Calculated properties

Crystal; Symmetry; System; experiment; Method; Remark; Result
CoTiO3; R-3; on the r2SCAN structure; -; HSE06; on the structure from r²SCAN, of the electrons alone, at long wavelengths; "refractive index n 2.29; Δn 0.176"
Ba2BiFeS5; Pnma; -; band gap = 1.28 eV (orthorhombic Pnma, powder, UV-vis-NIR absorption); r2SCAN, corrected for spin-orbit coupling; -; calculated band gap 1.29 eV
CaZn2; Imma; -; a = 4.591, b = 7.337, c = 7.667 Å (on the paper's own axes); optB86b-vdW; -; "cell parameter a 4.517 Å; cell parameter along the b axis 7.267 Å; c lattice constant 7.488 Å"
rock-salt EuS; -; -; saturation moment per atom = 3.5 μB (NaCl type, low temperature); BEEF-vdW; -; magnetic moment 3.50 μB/atom
Na2Ta4O11; R-3c; r²SCAN-relaxed geometry; smallest direct gap = 4.5 eV (powder, UV-vis diffuse reflectance); G0W0@PBE; -; calculated direct band gap 5.29 eV
Pb7Bi4Se13; C2/m; -; a = 13.991, b = 4.262, c = 23.432 Å (300 K, on the paper's own axes); r2SCANh; -; "cell parameter a 14.163 Å; cell parameter along the b axis 4.248 Å; c lattice constant 23.872 Å; beta 96.79 °"
Ba3ThSe7; Imm2; -; -; PBE0; -; atomic volume 31.9 Å³ per atom
La5Ge3; P63/mcm; -; -; LDA; -; spin magnetic moment of La 0.00 Bohr magnetons